First-principles data

DFT (PBE) gives HAlO2 (space group Pnnm, #58) a volume of 7.1 Å³ per atom. Experiment gives HAlO2 (Pnma) a volume of 7.38 Å³/atom (diffraction). r2SCAN+rVV10 predicts that hexagonal WSi2 (space group P6222) (+2% biaxial strain in the (11-20) plane) has a volume of 13.7 Å³ per atom. In experiments on unstrained WSi2 (I4/mmm), the volume is 13.48 Å³/atom (diffraction). Stillinger-Weber (force field) gives CdHgZnTe3 (space group P1, #1) (Cm ordering, 71% unlike pairs) a volume of 31.9 Å³ per atom. MACE-MPA-0 (machine-learned potential) gives ordered Ta0.5Nb0.5O2 (space group P2_1/c, #14) ((010)-plane biaxial strain: -1.5%) a volume of 12.0 Å³ per atom. DFT (LDA) gives K2AuF5 (space group Cmcm, #63) a volume of 20.2 Å³ per atom. DFT (PBEsol) predicts that 1T-IrTe2 has a volume of 23.9 Å³ per atom. In experiments on IrTe2 (C2), the volume is 23.77 Å³/atom (100 K, diffraction). PET-OMat-S (machine-learned potential) gives Ni2Au2CdGe (space group P-6m2, #187) a volume of 15.5 Å³ per atom. rev-vdW-DF2 gives ordered W0.25Mo0.75STe (space group P3m1, #156) a volume of 21.5 Å³ per atom. MACE-MPA-0 (machine-learned potential) predicts that D022 TiAl3 ((001)-plane biaxial strain: -1.5%) has a volume of 15.2 Å³ per atom. PET-OMat-S (machine-learned potential) gives Ag3VO4 (space group I-42m) (at 4 GPa) a volume of 15.1 Å³ per atom. Measurements on Ag3VO4 (C2/c) at ambient pressure find a volume of 14.55 Å³/atom (153 K, diffraction). PET-OMat-S+D3(BJ) (machine-learned potential) gives ZrSiC2 (space group P3m1, #156) a volume of 13.2 Å³ per atom. rev-vdW-DF2 gives 2H-MoTe2 (space group P6_3/mmc, #194) a volume of 25.3 Å³ per atom. Experiment gives it a volume of 24.96 Å³/atom (diffraction). rev-vdW-DF2 predicts that WMoO4 (space group P-3m1) has a volume of 11.5 Å³ per atom. DFT (PBE) gives HfSnO4 (space group P2_1/c, #14) a volume of 12.7 Å³ per atom. PET-OMat-S (machine-learned potential) gives Ga5BP6 (space group P3m1, #156) a volume of 19.3 Å³ per atom. DFT (PBEsol) predicts that HfSi2N4 (space group P21/m) has a volume of 12.2 Å³ per atom. DFT (PBE) gives ordered MgS0.5Se0.5 (space group R-3m, #166) a volume of 19.3 Å³ per atom. SevenNet-0 (machine-learned potential) predicts that Sb2POCl (space group P4/nmm, #129) has a volume of 22.2 Å³ per atom. PET-OMat-S (machine-learned potential) gives LaRhSn (space group P-62m, #189) a volume of 23.3 Å³ per atom. DFT (r2SCAN) predicts that IrWO5 (space group Amm2, #38) ((001)-plane biaxial strain: +1.6%) has a volume of 13.5 Å³ per atom. DFT (PBEsol) gives Nb2Si2CGe3 (space group Amm2, #38) a volume of 18.4 Å³ per atom. vdW-DF2 gives Se (space group P3121) (+2% biaxial strain in the (0001) plane) a volume of 32.0 Å³ per atom. In the lab, unstrained Se (P3221) shows a volume of 27.10 Å³/atom (diffraction). PET-OMat-S (machine-learned potential) predicts that ordered Si0.5Sn0.5 (space group Amm2, #38) has a volume of 22.5 Å³ per atom. DFT (PBEsol) predicts that Na6NP (space group P-6m2, #187) has a volume of 19.9 Å³ per atom. GFN1-xTB (tight binding) gives SbB5N6 (space group R32, #155) a volume of 10.2 Å³ per atom. DFT (PBE) gives Mn2Rh2SbIn3 (space group Pm, #6) a volume of 18.3 Å³ per atom. MEAM (force field) gives TiCo (space group P-6m2) a volume of 13.2 Å³ per atom. DFT (PBEsol) gives W2MoCo (space group Fm-3m, #225) (+0.8% axial strain in the [111] direction) a volume of 14.4 Å³ per atom. PET-MAD-S 1.6+D3(BJ) (machine-learned potential) predicts that In3Ga2Sb5 (space group Cm) (-1.2% uniaxial strain along [100]) has a volume of 31.7 Å³ per atom. PBE+D3(BJ) predicts that HfPtSe4 (space group C2/m, #12) has a volume of 22.7 Å³ per atom. DFT (PBE) gives ordered ZnIn0.5Al1.5O4 (space group Cm, #8) ((100)-plane biaxial strain: -3%) a volume of 10.4 Å³ per atom. SevenNet-l3i5 (machine-learned potential) gives Ga2NP (space group P3m1, #156) (at a pressure of 10 GPa) a volume of 14.5 Å³ per atom.